NbWCN (space group Pmm2) by r2SCAN (remark: without LO-TO splitting) => ω_max(Γ) 664 1/cm
Co3Pd (space group Imm2), AFM stacking of FM (100) layers by PBEsol => mass per unit volume 10.07 g/cm^3, mean nearest-neighbor separation 2.487 Å
GeF2 (space group P41212) by GLLB-SC => calculated band-gap energy 6.21 eV
In4Ga2P3As3 (space group Cm), -2% uniaxial strain along [001] by PBEsol (remark: doubtful: the gap is so narrow that the bands may be inverted) => electron effective mass m* 0.02 m0
Hf2ZrTiSe8 (space group P-42m) by LDA => average volume per atom 22.0 Å^3/atom
InAlSb2 (space group P-4m2), +0.5% strain applied along the [100] axis by GW (G0W0 from LDA) => calculated minimum direct energy gap 0.939 eV
VAsCl, two-dimensional (2D) nanosheet by PBE => maximum atom-resolved spin moment 0.813 μB
AuCuSn2 (space group P-3m1), +1.5% strain applied along the [1-100] axis by revPBE+D3(BJ) (remark: doubtful: the k-mesh, or the interpolation on it, may be too coarse) => DOS near EF (about ±0.2 eV) 0.315 states/eV per atom, mean Fermi velocity ⟨vF⟩ 11.38 10⁵ m/s
CsYHgSe3 (space group Cmcm), (001) plane strained biaxially by +2% by LDA => directionally averaged hole effective mass (harmonic mean) 0.374 m0, strain energy per atom 4.759 meV per atom, mean in-plane stress σ∥ (positive = tensile) 1.248 GPa
Fe6CoPt (space group P4/mmm) by revPBE => DOS near EF (about ±0.2 eV) 0.613 states/eV per atom, electron spin polarization in an energy window around EF -46.37 %, maximum atom-resolved spin moment 2.726 μB
Pb (space group I41/amd) by rSCAN => calculated band-gap energy 0.00 eV; vs measured: Pb (phase not stated): band gap 0 eV (a metal, no gap)
VNbC2 (space group P-6m2), under biaxial strain of -3% in the (0001) plane, other dimensions fixed by PBE => DOS near EF (about ±0.2 eV) 0.540 states/eV per atom, mean Fermi velocity ⟨vF⟩ 3.839 10⁵ m/s, strain energy per atom 41.36 meV per atom, mean in-plane stress σ∥ (positive = tensile) -23.16 GPa
Mo6CoSe8 Chevrel phase by PBE => DOS near EF (about ±0.4 eV) 0.684 states/eV per atom, electron spin polarization in an energy window around EF -19.21 %, maximum atom-resolved spin moment 2.052 μB
FePt (space group Pm-3m) by PBE (remark: not the ground state) => DOS near EF (about ±0.2 eV) 1.309 states/eV per atom, mean Fermi velocity ⟨vF⟩ 3.258 10⁵ m/s, electron spin polarization in an energy window around EF -80.07 %, maximum atom-resolved spin moment 2.930 μB; vs measured: FePt (P4/mmm): ordered moment 2.8 μB (for Fe, by neutron diffraction, on a bulk sample)
Nb2SiC (space group P4/mmm) by PET-OMAD-S (machine-learned potential) => K0 207 GPa
Ge3Si3N8 (space group Imm2), +0.75% strain applied along the [100] axis by PBE => unit-cell parameter a 5.725 Å, lattice parameter b 5.708 Å, c-axis lattice parameter 8.028 Å, mass per unit volume 5.244 g/cm^3, mean nearest-neighbor separation 1.873 Å, d_min(N–first shell) 1.812 Å
Ag3AsSe3 (space group R3c), +0.75% biaxial strain in the (0001) plane by PBEsol => strain perpendicular to the (0001) plane -1.172 %
GaAl2PAs2 (space group P3m1) by r2SCAN => electron effective mass m* 0.34 m0
La3FeAl2O9 (space group P4/mmm) by CHGNet 0.3.0 (machine-learned potential) => Voigt–Reuss–Hill shear modulus 87.19 GPa, Young's modulus (Voigt–Reuss–Hill average) 224.9 GPa, elastic stiffness constant C11 288.4 GPa, elastic stiffness constant C12 130.8 GPa, elastic stiffness constant C13 121.8 GPa, elastic stiffness constant C33 277.6 GPa
Hg2STe (space group R-3m) by PET-OMat-S (machine-learned potential) => formation energy 0.05 eV per atom
NaH2AlCO5 (space group Imma), +1% strain applied along the [001] axis by PET-OMat-S (machine-learned potential) => strain energy per atom 0.176 meV per atom, tension-positive uniaxial stress 0.584 GPa
SrO (space group P4/nmm) by HSE06 => calculated minimum direct energy gap 5.028 eV; vs measured: SrO (NaCl structure, Fm-3m): smallest direct gap 5.79 eV (2 K, at X)
As (space group Pm-3m) by PET-OMat-S (machine-learned potential) => average volume per atom 20.4 Å^3/atom; vs measured: As (R-3m): volume 21.53 Å³/atom (diffraction)
cubic antiperovskite Na3OCl, (001) plane strained biaxially by -2% by PBE => average volume per atom 18.4 Å^3/atom; vs measured: unstrained Na3OCl (Pm-3m): volume 18.18 Å³/atom (diffraction)